| compound | symmetry | system | theory | remark | result | observed |
|---|---|---|---|---|---|---|
| Ru$_4$IrCo | P3m1 | - | vdW-DF2 | - | calculated band gap 0.0 eV | - |
| SiSe | C2/m | - | rVV10 | - | volume 26 Å³/atom | - |
| Bi$_2$Si$_2$O$_7$ | C2/m | +1% (001) biaxial strain, out-of-plane dimension fixed | evGW0@r²SCAN | - | calculated smallest direct gap 4.006 eV | - |
| Pb2Hf7O16 | R-3 | +1.8% shear strain between [1-100] and [0001] | r2SCAN | doubtful | hole mass (harmonic mean over directions) 1.059 m_e | - |
| Rb2NaZnF6 | Fm-3m | - | HSE06 | - | volume 15 Å³/atom | - |
| NpF3 | P63/m | - | r2SCAN | - | magnetic moment 1.0 μB/atom | - |
| Al$_2$STe$_2$ | Imm2 | - | OFR2 | - | volume 29 Å³/atom | - |
| ReNi$_4$ | I4/m | - | r2SCAN | - | density of states within about 0.2 eV of the Fermi level 0.638 states/eV per atom; shear modulus (Hill average) 125.6 GPa; Young's modulus (Hill average) 326.5 GPa; elastic constant C11 399.9 GPa; elastic constant C12 192.1 GPa; elastic constant C13 222.4 GPa | - |
| Rh$_3$Ag$_2$ | R-3m | - | r2SCAN | - | density 11.58 g/cm³; mean distance to the nearest neighbour 2.695 Å; lattice constant a 2.752 Å; lattice constant c 34.40 Å; mean distance from the Ag site to its 12 nearest neighbours 2.822 Å | - |
| C$_{16}$H$_{22}$O$_8$ | P-1 | P = 3 GPa | r2SCAN | - | calculated smallest direct gap 2.791 eV | - |
| InAuSb | F-43m | - | HSE06 | - | formation energy -0.1 eV/atom | - |
| NaGaSe$_2$ | Ibam | - | PET-OMat-S+D3(BJ) (machine-learned potential) | - | bulk modulus 33 GPa | - |
| NTe | Cmcm | - | optB88-vdW | - | density of states within about 0.2 eV of the Fermi level 0.231 states/eV per atom; mean Fermi velocity 7.655 10⁵ m/s | - |
| Ti$_3$TaMg$_2$C$_2$ | P3m1 | - | GAM | - | formation energy -0.1 eV/atom | - |
| SrTa$_2$O$_6$ | P4/mmm | +1% equibiaxial strain in (001) | HSE06 | - | volume 14 Å³/atom | unstrained SrTa2O6 (Pnma): volume 13.12 Å³/atom (diffraction) |
| FeRh$_2$In | P4/mmm | - | SCAN+rVV10 | - | density of states within about 0.2 eV of the Fermi level 0.618 states/eV per atom; mean Fermi velocity 2.972 10⁵ m/s; spin polarisation near the Fermi level -49.36 %; largest spin moment on one atom 3.388 μB | - |
| C$_9$H$_3$Cl$_2$NO$_2$S | C2/c | - | rVV10 | - | volume 13 Å³/atom | volume 13.11 Å³/atom (120 K, diffraction) |
| AgCd$_2$InS$_4$ | I-42m | - | PET-MAD-S 1.6+D3(BJ) (machine-learned potential) | - | shear modulus (Hill average) 12.11 GPa; Young's modulus (Hill average) 34.02 GPa; elastic constant C11 68.43 GPa; elastic constant C12 55.89 GPa; elastic constant C13 55.33 GPa; elastic constant C33 66.16 GPa | - |
| IrF4 | Fdd2 | -1% biaxial strain in the (100) plane | r2SCAN | - | lattice constant a 9.340 Å; lattice constant b 9.636 Å; lattice constant c 5.609 Å; density 7.058 g/cm³; mean distance to the nearest neighbour 1.926 Å; shortest distance from Ir to its first shell of neighbours 1.873 Å | IrF4 (Fdd2): a = 9.25 Å (296 K, X-ray powder diffraction, on the paper's own axes) |
| Zr$_4$VC$_3$N$_2$ | R-3m | - | PET-OMAD-S (machine-learned potential) | - | formation energy -1.3 eV/atom | - |
| cubic LaFeO$_3$ | - | - | HSE06 | - | largest spin moment on one atom 4.261 μB | LaFeO3 (Pnma): ordered moment 4.6 μB (for Fe) |
| Au$_5$NiP | P4/mmm | - | PET-OMat-S (machine-learned potential) | - | shear modulus (Hill average) 21.33 GPa; Young's modulus (Hill average) 60.39 GPa; elastic constant C11 146.4 GPa; elastic constant C12 102.4 GPa; elastic constant C13 108.3 GPa; elastic constant C33 139.5 GPa | - |
| VAg$_8$ | I4/mmm | - | r2SCAN | - | density of states within about 0.2 eV of the Fermi level 0.489 states/eV per atom; spin polarisation near the Fermi level 36.36 %; largest spin moment on one atom 2.747 μB | - |
| Mn$_4$SSe$_3$ | Amm2 | - | PET-OMat-S (machine-learned potential) | not the ground state | formation energy -0.4 eV/atom | - |